| compound | symmetry | case | lab value | theory | result |
|---|---|---|---|---|---|
| IrRhZnGe | F-43m | - | - | AM05 | DOS near EF (about ±0.2 eV) 0.457 states/eV per atom; average Fermi velocity 3.755 10⁵ m/s |
| PbCdSSe | P63mc | - | - | HSE06@PBE | computed minimum vertical band gap 1.871 eV |
| Ni2AuInBi | P3m1 | neutral Bi antisite on the Ni site (next to 3 Au, 3 Bi, 2 In and 3 Ni), 30-atom supercell, elemental reference states | - | MACE-MPA-0 (machine-learned potential) | defect formation energy 1.84 eV |
| NbMoPd2Si2 | Pmn21 | neutral missing Si atom (next to 2 Mo, 3 Nb and 4 Pd), 24-atom supercell, elemental reference states | - | PET-MAD-S 1.6 (machine-learned potential) | defect formation energy 2.39 eV |
| Sc3Al2InN6 | Cm | - | - | r2SCAN | density 4.980 g/cm^3; average distance from each atom to its closest neighbor 2.097 Å; cell length a 16.08 Å; b-axis lattice constant 3.114 Å; lattice constant c 5.470 Å; lattice parameter β (conventional cell) 109.3 degrees |
| ZnSiCS | R3m | - | - | PBE+D3(BJ) | cell length a 3.472 Å; lattice constant c 17.71 Å; density 3.704 g/cm^3; average distance from each atom to its closest neighbor 1.953 Å; average interlayer distance d 5.904 Å |
| NbWGe2Si2 | - | (100) thin film, ~12 Å thick, indexed on the ordered crystal's axes | - | r2SCAN | DOS near EF (about ±0.2 eV) 0.498 states/eV per atom |
| CdZnSe2 | P3m1 | - | CdZnSe2 (alloy, F-43m): band gap = 2.1 eV (experimental value quoted from Adachi's 2009 compilation) | HSE06@PBE | computed energy gap 1.56 eV |